Li2Mg5In2O9 (space group Cm) by r2SCAN+rVV10 => volume 9.8 Å³/atom
GaV3O8 (space group Cm) by r2SCAN+U+rVV10 => ΔEf -2.32 eV atom⁻¹
HfTi2O6 (space group C2/m) by r2SCAN+rVV10 => volume 11.3 Å³/atom
Ba24LaO25 (space group C2) by r2SCAN (remark: the magnetic order is undecided) => maximum magnetic moment on an individual atom 0.02 μB, μ_0M_s 0.01 T
Sc3Rh5B2 (space group P4/mbm), (201) surface by r2SCAN => surface energy per unit area 2.18 J/m²
TlLaCu6Al8O24 (space group Pm-3) by HSE06 => calculated energy gap 2.88 eV
FeCoPt7 (space group P312) by r2SCAN (remark: the magnetic order is undecided) => net magnetization 0.87 μB/atom
Cd3Al2Si3O12 garnet by HSE06 => calculated smallest valence-to-conduction band separation at the same k-point 5.07 eV, bandgap calculated with spin–orbit coupling (SOC) 4.95 eV
Be7Si7B2As16 (space group P-4), hydrogen interstitial (H_i) by the study of a defect in HSE06 (with r2SCAN's lattice and size correction) => defect acceptor ionization energy EA − EV calculated with HSE06 0.88 eV, HSE06 trap depth of the deepest defect level, relative to the nearest band edge 0.62 eV, HSE06 formation energy of H_i⁺ at the VBM (H2 gas reference) 1.53 eV
VTcSi4 (space group P21/m) by r2SCAN => net magnetization 0.00 μB/atom
Ti2NbMo2ReRu (space group Pnma) by r2SCAN => volume 15.5 Å³/atom
WS2 (space group P-62c) by r2SCAN+D4 => volume 19.0 Å³/atom; vs lab value: WS2 (R3m): volume = 17.74 Å³/atom (diffraction)
Zn11SiTe8Se4 (space group P1) by r2SCAN+rVV10 => crystallographic density Dx 5.49 g/cm³, energy above the lowest-energy combination of other phases 85 meV atom⁻¹, cohesive energy (E_coh) 2.77 eV atom⁻¹
CuMg2InTe4 (space group I-4) by r2SCAN+rVV10 => net magnetization 0.00 μB/atom
KZr2V3O12 (space group R-3c) by r2SCAN => K0 89 GPa
Li21Pd16H21 (space group Pmmm) by r2SCAN => modulus of rigidity 23 GPa, elastic modulus (E) 56 GPa
InRe3N6 (space group P31) by r2SCAN => net magnetization 0.00 μB/atom
NaSr6Ni8Ir2Zn3Si2 (space group P21/m) by r2SCAN+rVV10 => crystallographic density Dx 5.76 g/cm³, energy above the lowest-energy combination of other phases 44 meV atom⁻¹, cohesive energy (E_coh) 3.99 eV atom⁻¹, electronic DOS g(EF) 0.52 per eV per atom
Sr5Nb2O10 (space group C2) by r2SCAN => volume 14.8 Å³/atom
Y8(CN2)3N6 (space group P-31m) by HSEsol => ΔEf -1.35 eV atom⁻¹
WBSe3 (space group R3m), hydrogen interstitial (H_i) by r2SCAN+rVV10, against HSE06's band edges => donor ionization energy 0.52 eV, acceptor level position above Ev 1.61 eV, deepest defect level measured from the nearest band edge 0.52 eV, E_f(H_i⁺, EF = E_VBM) 0.87 eV
BaAu3Ga4 (space group P4/mmm) by r2SCAN => net magnetization 0.00 μB/atom
Ga3AlO6 (space group Ia-3), ion: Cu, by: interstitial, directions: 1 by a search for hops corrected in HSE06 (with a learned potential, which alone relaxed some or all structures) => HSE06 migration barrier of interstitial Cu along the lowest-energy path 1.36 eV
ZrNi4Ge2 (space group P42/mnm), (221) surface, no spin by LDA => surface energy per unit area 2.10 J/m²
Sr7LaMn8Se8O48 (space group P1) by r2SCAN+U => crystallographic density Dx 4.76 g/cm³, energy above the lowest-energy combination of other phases 86 meV atom⁻¹
CuMgSiPN4 (space group I-4) by r2SCAN => ΔEf -0.86 eV atom⁻¹
Lu2MgGeO6 (space group P21/c) by HSE06 => volume 10.7 Å³/atom
Ba2CdHfO5 (space group Pmma) by HSE06 => calculated energy gap 2.30 eV
Ca11Pd2Ge17O48 (space group P1) by HSE06 => ΔEf -2.09 eV atom⁻¹
Hg4Ti6Ta4O25 (space group P-1), (100) surface by r2SCAN => valence band maximum below the vacuum level 6.41 eV
Sr2Mn2O5 (space group Pbam), native oxygen interstitial (O_i) by r2SCAN => interstitial oxygen binding energy 2.00 eV, V(host + one O atom) − V(host) 0.1 Å^3, change in total magnetic moment of the cell on adding one O atom 0.00 μB, abs(ΔV) for one added O atom 0.1 Å^3
Dy2Ti2O7 (space group Fd-3m) by r2SCAN => modulus of rigidity 113 GPa, elastic modulus (E) 287 GPa